Calculated properties

Calculations on shandite-type Ni3Sn2S2 in R-3m with HSE06 yield a computed Eg of 0.00 eV. In the lab, it shows a band gap of 0 eV (metallic, no gap).
With HSE06@PBE, we obtain for K7LiS4 in P-43m a computed Eg of 3.34 eV.
Calculations on 3C-SiC in F-43m ((110) biaxial strain, ε∥ = +4.5%, ε⊥ = 0) with HSE06@PBE yield a computed Eg of 2.04 eV. Experiment gives unstrained SiC (β, sphalerite, F-43m) a band gap of 2.3 eV (298 K).
With HSE06, we obtain for NaNSe3 in R-3c a computed Eg of 0.00 eV.
Calculations on AlCu in P63/mmc with vdW-DF-cx yield a computed Eg of 0.00 eV. Experiment gives AlCu (C2/m) a band gap of 0 eV (metallic, no gap).
With HSE06@PBE, we obtain for NaCl-type BaTe a computed Eg of 2.16 eV.
Calculations on rocksalt CaS (+1.6% (001) biaxial strain) with GW (G0W0@PBE) yield a computed Eg of 4.10 eV. Measurements on unstrained CaS (Fm-3m) find a band gap of 4.5 eV.
With PBE0@PBE, we obtain for zincblende InP in F-43m (-2% (110) biaxial strain) a computed Eg of 2.01 eV. Experiment gives unstrained InP (zincblende, F-43m) a band gap of 1.42 eV (0 K).
Calculations on Sc2AlN3 in P-3m1 (+2% (10-10) biaxial strain) with PBE0 yield a computed Eg of 2.20 eV.
With PBE, we obtain for tetragonal CsO2 in I4/mmm (+2% biaxial strain in the (110) plane) a computed Eg of 0.00 eV.
Calculations on Ti2CS MAX phase (+1% (0001) biaxial strain) with PW91 yield a computed Eg of 0.00 eV. When unstrained Ti2CS (MAX phase, P63/mmc) is measured, the band gap is 0 eV (a metal, no gap).
With revPBE, we obtain for CaCuS2 in P4/mmm a computed Eg of 0.00 eV.
With LDA, we obtain for CuPt-ordered In2PAs in R3m a computed Eg of 0.00 eV.
With LDA, we obtain for AgCd in Pm-3m ([111] axis strained uniaxially by +2.4%) a computed Eg of 0.00 eV. Measurements on unstrained AgCd (Pm-3m) find a band gap of 0 eV (metallic, no gap).
With HSE06@PBE, we obtain for SiO2 in Cc (at 9 GPa) a computed Eg of 8.06 eV. When SiO2 (amorphous, fused silica) at ambient pressure is measured, the band gap is 9.0 eV (298 K).
With MS2, we obtain for half-Heusler LiMgN a computed Eg of 2.68 eV. In the lab, LiMgN (alloy, Fm-3m) shows a band gap of 3.2 eV (photoacoustic spectroscopy).
With PBE+D3, we obtain for antifluorite Be2B a computed Eg of 0.00 eV.
Calculations on BeZnSe2 in R3m (+1.5% biaxial strain in the (0001) plane) with PBEsol yield a computed Eg of 2.20 eV.
Calculations on rock-salt SrSe in Fm-3m (+2.25% shear strain between [001] and [110]) with HSE06@PBE yield a computed Eg of 3.03 eV. In the lab, unstrained SrSe (NaCl type, Fm-3m) shows a band gap of 3.81 eV (single crystal, 2 K, indirect, X conduction band to Γ valence band).
With r2SCAN, we obtain for RuAl in P4/mmm (lattice fixed to that of RuIr) a computed Eg of 0.00 eV. As measured, unstrained RuAl (Pm-3m) has a band gap of 0 eV (metallic, no gap).
With PBE, we obtain for RbW in Pm-3m a computed Eg of 0.00 eV.
Calculations on HgZnS2 in R3m with r2SCAN+rVV10 yield a computed Eg of 0.80 eV.
With HSE06, we obtain for InBNP in P3m1 a computed Eg of 0.70 eV.
Calculations on Mg3P2 in P-3m1 with SCAN yield a computed Eg of 1.59 eV. In experiments on Mg3P2 (Ia-3), the band gap is 1.6 eV (approximate value).